GGA-PBE gives orthorhombic Pt2VZrSi2 in Pmn21, #31 (ferromagnetic (001) planes stacked antiferromagnetically) a computed band gap Eg of 0.00 eV.
GGA-PBEsol predicts that tetragonal Zr2SrBaO6 in I-42m, #121 has a computed band gap Eg of 3.54 eV.
GFN1-xTB (tight binding) predicts that orthorhombic elemental silver in Cmcm, #63 has a structural energy difference ΔE relative to the fcc phase of 48.92 meV/atom.
MACE-MPA-0 (machine-learned potential) predicts that rhombohedral ordered Si0.5Ge0.5 in R-3m, #166 (ε_biax = -0.5% in the (11-20) plane) has an atomic volume of 21.6 Å³/atom.
HSEsol gives an isolated sheet of SnNiO2Cl2 (uniaxial ε = +0.75% along the shortest lattice translation) a computed band gap Eg of 1.73 eV.
GGA-PBE predicts that MgZn2O3 in Cm has an a-axis length of 17.08 Å, a lattice constant b of 3.298 Å, a c-axis lattice parameter of 5.249 Å, a volumetric mass density of 4.561 g cm⁻³, a mean distance to the closest neighbouring atom of 1.995 Å and a ∠(a, c) of the conventional cell of 90.00 degrees.
MEAM (force field) predicts that orthorhombic NiFe2Cr2 in Fmm2, #42 has a lowest optical-branch frequency at the BZ center (negative for an imaginary mode) of 70.82 cm^-1.
PBE+D3(BJ) gives TiF2Br2 in Cmmm an atomic volume of 24.5 Å³/atom.
As measured, CaTiO3 (orthorhombic, Pnma) has a band gap of 3.6 eV. GW (G₀W₀@PBE) predicts that cubic calcium titanium oxide has a computed band gap Eg of 3.43 eV.
r²SCAN+rVV10 predicts that TaW3 in Ama2 has a DOS within ~0.2 eV of EF of 0.606 states/eV per atom.
GGA-PBEsol gives rhombohedral ZnCs2SeSO6 in R-3m, #166 (+1% biaxial strain parallel to (0001), zero out-of-plane strain) (remark: doubtful) an orientationally averaged effective hole mass (harmonic average) of 7.274 mₑ.
r²SCAN predicts that trigonal Co5Fe in P-3m1, #164 has a DOS within ~0.2 eV of EF of 0.676 states/eV per atom, a spin polarization ratio near the Fermi energy of -64.48 % and a largest on-site spin moment of 2.969 μB.
MACE-MPA-0+D3(BJ) (machine-learned potential) gives cubic double perovskite TaScBa2O6 (P4/mmm ordering, 100% unlike pairs) an atomic volume of 14.1 Å³/atom.
GGA-PBEsol gives monoclinic TaAlSr2Se6 in C2/m, #12 a mean distance between the selenium site and the 2 closest atoms of 2.548 Å.
rSCAN predicts that an isolated sheet of InTaPBr (remark: doubtful) has a work function Φ of 3.95 eV.
GGA-PBE gives tetragonal VMnCa2O6 in P4/mmm, #123 (remark: doubtful) a largest on-site spin moment of 2.716 μB.
SevenNet-l3i5 (machine-learned potential) predicts that Sc2AlBi3 in P-6m2 has an elastic stiffness coefficient c11 of 56.18 GPa, an elastic stiffness coefficient c12 of 37.14 GPa, an elastic stiffness coefficient c13 of 43.22 GPa, an elastic stiffness coefficient c33 of 59.04 GPa and an elastic stiffness coefficient c44 of -7.09 GPa.
In experiments on GeO2 (P42/mnm), the shear modulus is 150.8 GPa (rutile structure, 298 K, isotropic average), the Young's modulus is 378 GPa (tetragonal), the C11 is 337.2 GPa (rutile structure, 298 K), the C12 is 188.2 GPa (rutile structure, 298 K), the C13 is 187.4 GPa (rutile structure, 298 K) and the C33 is 599.4 GPa (single crystal, ultrasonics). MACE-MPA-0 (machine-learned potential) predicts that rutile GeO2 in P42/mnm has a Hill-averaged shear modulus GH of 129.6 GPa, a Hill Young's modulus EH of 320.8 GPa, an elastic stiffness coefficient c11 of 275.2 GPa, an elastic stiffness coefficient c12 of 139.2 GPa, an elastic stiffness coefficient c13 of 146.4 GPa and an elastic stiffness coefficient c33 of 474.8 GPa.
rVV10 gives trigonal WSnS2Se2 in P3m1, #156 an atomic volume of 22.6 Å³/atom.
GGA-PBEsol gives an isolated sheet of molybdenum ditelluride (biaxial in-plane strain ε = +3.6%) a conduction band minimum below the vacuum level of 4.18 eV.
r²SCAN predicts that Ag3In2Sn in P4/mmm (+1.5% uniaxial strain along [100]) (remark: doubtful) has an elastic strain energy of 0.350 meV/atom.
GGA-PBE predicts that K3Na2Br5 in I4/mmm has an elastic stiffness coefficient c13 of 6.23 GPa, an elastic stiffness coefficient c33 of 32.62 GPa and an elastic stiffness coefficient c44 of 6.18 GPa.
DFT-LDA gives AuAgPb3 in C2 (-1.5% uniaxial strain along [001]) a DOS within ~0.2 eV of EF of 0.433 states/eV per atom.
GGA-PBE gives trigonal Ba2OTe in P3m1, #156 an a-axis length of 4.707 Å, a c-axis lattice parameter of 8.427 Å, a volumetric mass density of 4.295 g cm⁻³ and a mean distance to the closest neighbouring atom of 2.794 Å.